Simulation summary

Within PET-MAD-S 1.6 (machine-learned potential), AlB2-type TiB2 (P6/mmm) (-1.2% uniaxial strain along [1-100]) is found to have an elastic strain energy of 2.124 meV per atom and a σ (uniaxial, tension positive) of -6.592 GPa.
Within GW (G₀W₀@PBE), cubic BN (F-43m, #216) (biaxially strained by -0.5% in the (001) plane) is found to have a calculated direct gap E_g,dir of 11.06 eV. Experimentally, BN (hexagonal (layered), P63/mmc) has a smallest direct gap of 6.42 eV (film, 300 K, photocurrent excitation spectroscopy).
rhombohedral AlBAs2 (R3m, #160) was studied in DFT-PBEsol, where its Hill-averaged shear modulus G_H equals 59.86 GPa, its Hill-averaged Young's modulus equals 147.2 GPa, its elastic stiffness constant C11 equals 166.6 GPa, its elastic stiffness constant C12 equals 42.69 GPa and its elastic stiffness constant C13 equals 44.16 GPa.
Within HSE06@PBE, rock-salt NaCl (Fm-3m, #225) (ε_[110] = -1.6%, uniaxial) is found to have a calculated band gap of 6.47 eV. Experimentally, unstrained NaCl (Fm-3m) has a band gap of 8.6 eV (298 K).
Within DFT-PBEsol, orthorhombic MoB is found to have an average DOS within approximately ±0.2 eV of the Fermi level of 0.450 states/eV per atom, a ⟨v_F⟩ of 5.744 10⁵ m/s, an orientationally averaged unscreened plasma frequency of 6.847 eV and a directionally averaged resistivity–mean free path product of 7.088 10⁻¹⁶ Ω m².
Within DFT-PBEsol, rhombohedral magnesium nickel phosphide Mg2Ni3P (R-3m, #166) is found to have an average DOS within approximately ±0.2 eV of the Fermi level of 0.508 states/eV per atom, an orientationally averaged unscreened plasma frequency of 4.945 eV, a Drude ħω_p (ab-plane component) of 3.602 eV, a Drude plasma energy ħω_p along the c axis of 6.887 eV, a directionally averaged resistivity–mean free path product of 10.35 10⁻¹⁶ Ω m² and a bulk resistivity × MFP, basal plane of 16.35 10⁻¹⁶ Ω m².
wurtzite BeO was studied in DFT-PBEsol, where its Hill-averaged shear modulus G_H equals 154.1 GPa, its Hill-averaged Young's modulus equals 373.8 GPa, its elastic stiffness constant C11 equals 435.9 GPa, its elastic stiffness constant C12 equals 125.5 GPa and its elastic stiffness constant C13 equals 89.37 GPa. In the lab, it shows a shear modulus of 165 GPa (polycrystal, 293 K), a Young's modulus of 310 GPa (ceramic, 98% BeO), a C11 of 460.6 GPa (single crystal, 300 K), a C12 of 126.5 GPa (single crystal, 300 K) and a C13 of 88.48 GPa (hexagonal, single crystal, 298 K).
WSiAs (P4/nmm) was studied in DFT-PBEsol, where its lowest optical phonon frequency at Γ (imaginary shown as negative) equals 115.1 1/cm.
Within DFT-PBEsol, tetragonal Al2PSb (P-4m2, #115) (ε_[001] = +1.5%, uniaxial) is found to have a bulk modulus B_0 of 66 GPa.
Within LAK, bcc Nb is found to have a volume of 19.3 A^3/atom. As measured, it has a volume of 18.56 Å³/atom (diffraction).
Within PET-OMAD-S (machine-learned potential), L21 GaNi2Hf is found to have a volume of 13.5 A^3/atom. When it is measured, the volume is 13.81 Å³/atom (diffraction).
Within DFT (LDA), Heusler Ni2MgSb is found to have a bulk modulus B_0 of 141 GPa.
Within DFT-r2SCAN, HfNbC2 (I41/amd) (on the lattice of HfZrC2) is found to have a calculated band gap of 0.00 eV.
tetragonal calcium carbide CaC2 (I4/mmm, #139) (at a pressure of 5 GPa) was studied in SCAN, where its CBM effective mass equals 0.42 m_e.
vacancy-ordered double perovskite SnRb2Cl6 was studied in DFT-HSE06, where its calculated direct gap E_g,dir equals 3.909 eV. As measured, it has an optical gap of 4.42 eV (powder, diffuse reflectance).
cubic Hf4CN3 (Pm-3m, #221) was studied in DFT-PBEsol, where its ν_VRH equals 0.225, its polycrystalline longitudinal elastic wave velocity v_l equals 6.244 km s⁻¹, its S-wave velocity of the polycrystalline material equals 3.720 km s⁻¹ and its Θ_D (elastic) equals 541.8 K.
Within SevenNet-l3i5+D3(BJ) (machine-learned potential), tetragonal scandium indium aluminum nitride ScInAl2N4 (P4mm, #99) is found to have an E_f of -1.04 eV per atom.
rhombohedral TiSiC2 (R3m, #160) was studied in GW (G₀W₀@PBE), where its calculated direct gap E_g,dir equals 1.936 eV.
Within DFT-PBEsol, tetragonal sodium lithium bromide NaLiBr2 (P4/mmm, #123) is found to have a volume of 23.2 A^3/atom.
Within DFT-PBEsol, hexagonal tantalum carbide TaC (P-6m2, #187) (lattice parameters set to WC values) is found to have an average DOS within approximately ±0.2 eV of the Fermi level of 0.682 states/eV per atom and a ⟨v_F⟩ of 4.340 10⁵ m/s.
TiH2 (P42/mnm) was studied in PW91, where its average DOS within approximately ±0.2 eV of the Fermi level equals 0.338 states/eV per atom.
Within PET-MAD-S 1.6 (machine-learned potential), cubic Cu-Ir compound Cu3Ir (Pm-3m, #221) is found to have a volume of 12.2 A^3/atom.
Within DFT-PBEsol, hexagonal Mo2NP (P-6m2, #187) is found to have an average DOS within approximately ±0.2 eV of the Fermi level of 0.630 states/eV per atom, a ⟨v_F⟩ of 4.025 10⁵ m/s, an orientationally averaged unscreened plasma frequency of 5.225 eV, a Drude ħω_p (ab-plane component) of 4.577 eV, a Drude plasma energy ħω_p along the c axis of 6.324 eV and a directionally averaged resistivity–mean free path product of 8.318 10⁻¹⁶ Ω m².
tetragonal Al3PSb2 (I-4m2, #119) was studied in DFT-PBEsol, where its lattice constant a equals 4.198 angstrom, its lattice parameter c equals 17.75 angstrom, its crystal density equals 3.772 g/cm^3 and its average distance from each atom to its closest neighbor equals 2.540 angstrom.